Computed values

Mg3Sc3Pd2Au (space group P-62m) / r2SCAN meta-GGA / formation energy: -0.62 eV/atom
barium gold germanide (BaAu<sub>6</sub>Ge) (space group R-3m, no. 166), (10-10)-oriented surface, film 9.8 angstroms in thickness / r2SCAN meta-GGA / γ<sub>surf</sub>: 0.62 J/m^2
Ag6 Bi1 S4 Sb1 Se4 (space group P1, no. 1) / PET-MAD-S 1.6 (machine-learned potential) / aggregate shear-wave velocity V<sub>S</sub>: 1.256 km s⁻¹ / Θ<sub>D</sub> (elastic): 142.4 K
Y8FeSb3Te4 (space group R-3m) / r2SCAN meta-GGA / electronic DOS in a window of about ±0.4 eV centered on the Fermi energy: 0.525 states/eV per atom
As3 Ge2 Mg2 P1 (space group C2, no. 5) / mTASK (remark: doubtful) / electron effective mass: 0.48 m₀
ZrTaC (space group C2/m), (110) surface, 9.1 Å film / DFT (PBEsol) / work function Φ: 3.04 eV
intermetallic Mg<sub>4</sub>PdZn<sub>2</sub>, (0001) film, around 7 Å in thickness, indices relative to the ordered structure's axes, outermost Mg exchanged for In / DFT-LDA (remark: doubtful) / electronic DOS in a window of about ±0.2 eV centered on the Fermi energy: 0.499 states/eV per atom
intermetallic Ir<sub>6</sub>NiGa<sub>5</sub> (space group Immm, no. 71), (001)-oriented surface, film 6.4 angstroms in thickness / r2SCAN meta-GGA (remark: doubtful) / γ<sub>surf</sub>: 1.59 J/m^2
intermetallic IrCo<sub>3</sub>Ni<sub>2</sub> (space group P3m1, no. 156), (11-20)-oriented surface, film 6.4 angstroms in thickness / DFT (PBEsol) / calculated band gap: 0.00 eV
intermetallic Mn<sub>2</sub>Hg<sub>5</sub> (space group P4/mbm, no. 127), (100)-oriented surface, film 9.7 angstroms in thickness / DFT (PBEsol) / net spin moment: 1.13 μ_B/atom
Ga2 Ge1 Te1 (space group I-42d, no. 122), (110)-oriented surface, film 8.4 angstroms in thickness / DFT-LDA / conduction band minimum below the vacuum level: 4.25 eV
Sr<sub>2</sub>SnO<sub>4</sub> (distrontium stannate) (space group P4<sub>2</sub>/ncm, no. 138), substitutional Gd on the Sr site, 1 of 8 replaced / HSE06 hybrid DFT / calculated widest DOS gap near the Fermi level E<sub>F</sub>: 3.720 eV / calculated energy separation between the highest filled and lowest empty states: 0.000 eV; vs experimental value: undoped Sr2SnO4 (Cmce): optical gap 4.6 eV (roughly, at an unstated temperature, by optical absorption)
ordered GaSe<sub>0.5</sub>S<sub>0.5</sub> (space group P-3m1, no. 164), sheet, 3 layers thick / PET-OMAD-S+D3(BJ) (machine-learned potential) / cleavage energy: 0.48 J/m^2
Br2 O1 Y2, neutral missing Y atom (13-fold site) in a sheet, calculated in a cell of 20 atoms / AM05 (remark: doubtful) / work function Φ: 4.02 eV
Sc2AgGa (space group P4/mmm) / PET-OMAD-S (machine-learned potential) / formation energy: -0.48 eV/atom
Cd4 S4 Te1 Zn1 (space group I-4m2, no. 119), (100)-oriented surface, film 4.1 angstroms in thickness / HSE06 hybrid DFT / calculated minimum vertical band gap: 2.226 eV
YMnFeSi2 (space group I-4m2), (100) surface, 5.8 Å film / r2SCAN meta-GGA (remark: doubtful) / work function Φ: 4.06 eV
Ca2 Li1 Na1 Sn2 Tl2 (space group P-4m2, no. 115) / PET-MAD-S 1.6 (machine-learned potential) / NaCaTlSn–LiCaTlSn mixing energy (F-43m endmembers as reference): -1.294 meV atom⁻¹
hafnium titanium indium nitride (HfTiInN) (space group P-3m1, no. 164) / HSE06 hybrid DFT / calculated band gap: 0.00 eV
lead mercury telluride (Pb<sub>7</sub>HgTe<sub>8</sub>) (space group Pmmm, no. 47), neutral missing Pb atom (site 4 of 4), calculated in a cell of 32 atoms / HSE06 hybrid DFT / calculated widest DOS gap near the Fermi level E<sub>F</sub>: 0.404 eV / calculated energy separation between the highest filled and lowest empty states: 0.000 eV
lithium vanadium selenide (LiVSe<sub>2</sub>) (space group R3m, no. 160), (11-20)-oriented surface, film 10.1 angstroms in thickness / SCAN+rVV10 / conduction band minimum below the vacuum level: 4.41 eV
IrRh2Co4 (space group C2/m) / HSE12s / calculated band gap: 0.00 eV
Al1 As3 Ga4 N2 (space group R3m, no. 160), (11-20)-oriented surface, film 7.3 angstroms in thickness / HSE06 hybrid DFT / conduction band minimum below the vacuum level: 3.64 eV
lanthanum copper phosphide (LaCu<sub>2</sub>P<sub>2</sub>) (space group I4/mmm, no. 139), (100)-oriented surface, film 5.8 angstroms in thickness / r²SCAN+SOC / work function Φ: 4.01 eV
MgFeRh4Al2 (space group P4/mmm) / r2SCAN meta-GGA / electronic DOS in a window of about ±0.4 eV centered on the Fermi energy: 0.210 states/eV per atom / spin polarisation near the Fermi level: 4.83 % / highest spin magnetic moment among all atomic sites: 3.376 Bohr magnetons
cesium beryllium phosphide (Cs<sub>4</sub>BeP<sub>2</sub>) (space group R-3m, no. 166), (10-10)-oriented surface, film 8.6 angstroms in thickness / HLE16 (remark: doubtful: the gap is so narrow that the bands may be crossed or inverted) / calculated minimum vertical band gap: 0.169 eV
In4 Sb1 Te3 (space group I4/mmm, no. 139), (100)-oriented surface, film 12.3 angstroms in thickness / HSE06 hybrid DFT (remark: doubtful: it includes the strain energy of another functional's geometry) / γ<sub>surf</sub>: 0.20 J/m^2
ordered Sr<sub>0.5</sub>Ca<sub>0.5</sub>O<sub>2</sub> (space group C2/m, no. 12) / DFT (PBEsol) / aggregate shear-wave velocity V<sub>S</sub>: 2.958 km s⁻¹ / Θ<sub>D</sub> (elastic): 413.4 K
HfTiO4 (space group P-421m), N substituting for O (next to 2 Hf and 1 Ti), 1 in 16 / DFT (PBEsol) / net spin magnetic moment per cell: 1 Bohr magnetons / highest spin magnetic moment among all atomic sites: 0.482 Bohr magnetons
cadmium zinc telluride (Cd<sub>2</sub>ZnTe<sub>3</sub>) (space group P1, no. 1), neutral Cu interstitial, relative to the pure elements, supercell of 36 atoms / HSE06 hybrid DFT (remark: doubtful: it includes the strain energy of another functional's geometry) / formation energy E<sub>f</sub>: 2.01 eV
Sc2HfIr2 (space group P-3m1), (11-20) surface, 4.5 Å film / HSE06 hybrid DFT (remark: doubtful: it includes the strain energy of another functional's geometry) / γ<sub>surf</sub>: 1.71 J/m^2
Au4 Cd1 Se8 Si2 Zn1 (space group Pm, no. 6) / vdW-DF-cx / calculated band gap: 0.90 eV